1. Al₂PAs (R3̄m, No. 166), ε_biax = +2.4% in the (0001) plane, all other strains zero: DFT (r2SCAN) (remark: without LO-TO splitting) highest Γ-point phonon frequency 339 cm^-1
2. CsLiGeF₆ (P312, No. 149), -3% (0001) biaxial strain: r2SCAN+rVV10 volume per atom 15.6 Å³/atom
3. Mn₂AlB₂ MAB phase (Cmmm, No. 65), -2% strain applied along the [100] axis: DFT (r2SCAN) electronic DOS in a window of about ±0.2 eV centered on the Fermi energy 0.309 states/eV per atom, electron spin polarization in an energy window around EF 71.57 %, max. atomic spin moment ms 0.542 μ_B, ΔE vs. the undeformed cell 4.378 meV per atom, axial stress under uniaxial loading (tensile positive) -8.239 GPa [measured: unstrained Mn2AlB2 (Cmmm): ordered moment 0.71 μB (for Mn, at 1.6 K, by neutron diffraction)]
4. NbS (P6̄m2, No. 187): OFR2 volume per atom 15.4 Å³/atom [measured: volume 15.55 Å³/atom (diffraction)]
5. Ag₂CuZn (P4mm, No. 99), at the lattice parameters of Ir₂CuZn: hybrid DFT (HSE06) electronic DOS in a window of about ±0.2 eV centered on the Fermi energy 0.225 states/eV per atom
6. Y₂ZnAl (P4/mmm, No. 123): DFT (LDA) (remark: doubtful: it includes the strain energy of another functional's geometry) total-energy difference E − E_Fm3̄m -7.21 meV per atom
7. HgMg3Se3Te (P3m1), -2.4% biaxial strain in the (11-20) plane: B3LYP+SOC calculated band gap Eg 1.30 eV
8. Cs₂SeI₄ (I4/mmm, No. 139), ε_biax = +3% in the (001) plane, all other strains zero: DFT (r2SCAN) calculated minimum direct band gap 1.878 eV
9. Li₅H₄F (R3̄m, No. 166): OFR2 calculated band gap Eg 3.98 eV
10. ZrAuIn (P6₃mc, No. 186): PET-OMAD-S (machine-learned potential) volume per atom 20.2 Å³/atom
11. cubic antiperovskite Ni₃CuN: SOGGA11 electronic DOS in a window of about ±0.2 eV centered on the Fermi energy 1.100 states/eV per atom
12. SrCaPtCu (F4̄3m, No. 216), at the lattice parameters of SrCaPtAu: PET-MAD-S 1.6 (machine-learned potential) frequency of the lowest Γ-point optical mode (negative values denote imaginary frequencies) 55.46 cm^-1